Calculated properties

Task: estimate the r²SCAN+D3(BJ) result for C10H5F5Fe in P21/m (pressurized to 3 GPa).
Answer: mean atomic volume 9.1 Å³/atom
Measurements on C10H5F5Fe (P21/m) at ambient pressure find a volume of 10.81 Å³/atom (100 K, diffraction).

Q: What does HISS give for HoCo3B2 in P6/mmm?
A: The total magnetic moment per atom is 0.82 Bohr magnetons per atom.
When HoCo3B2 (P6/mmm) is measured, the saturation moment per atom is 1.627 μB (magnetization at 4.2 K up to 7 T).

Task: estimate the r2SCAN result for Pb3Te2Br2 in C2/m.
Answer: median energy of optical excitations 3.338 eV

Task: estimate the HSE06+D3(BJ) result for Ta4SeS11 in Pm (-1% biaxial strain in the (010) plane).
Answer: theoretical minimum direct energy gap 0.744 eV

Q: What does HSE06+D3(BJ) give for C16H11ClO in P1 (+1.5% [010] uniaxial strain)?
A: The theoretical minimum direct energy gap is 3.080 eV and the hole effective mass (harmonic mean over directions) is 2.866 m_0.

Task: estimate the r2SCAN result for TaW2SiMo2 in I4/mmm.
Answer: mean atomic volume 15.5 Å³/atom

Task: estimate the PET-OMAD-S (machine-learned potential) result for Pb3MgSe4 in R-3m (+0.75% [1-100] uniaxial strain).
Answer: mean atomic volume 26.4 Å³/atom

Q: What does r²SCAN+rVV10 give for ordered SnS0.5Te0.5 in P4/mmm?
A: The calculated density is 5.827 g/cm^3, the mean nearest-neighbor separation is 3.041 Å, the lattice constant a is 4.301 Å, the c-axis lattice parameter is 6.118 Å and the smallest separation between any tin atom and another atom is 3.041 Å.

Task: estimate the rev-vdW-DF2 result for InSb3S2Te4 in Pm (-2% isotropic strain within the (001) plane).
Answer: E_strain 4.992 meV per atom and mean biaxial stress (tension positive) -1.369 GPa

Q: What does SevenNet-l3i5+D3(BJ) (machine-learned potential) give for C8H32N4O16P4 in I-4?
A: The frequency of the lowest Γ-point optical mode (negative values denote imaginary frequencies) is 43.98 1/cm.

Q: What does HSE06 give for K2NiF4-type Sr2SnO4 in I4/mmm (pressurized to 3 GPa)?
A: The theoretical band gap is 4.75 eV.
Measurements on Sr2SnO4 (Cmce) at ambient pressure find an optical gap of 4.6 eV (roughly, at an unstated temperature, by optical absorption).

Q: What does SCAN give for TiPtGe in P4/nmm (+1.5% isotropic strain within the (001) plane)?
A: The theoretical band gap is 0.00 eV.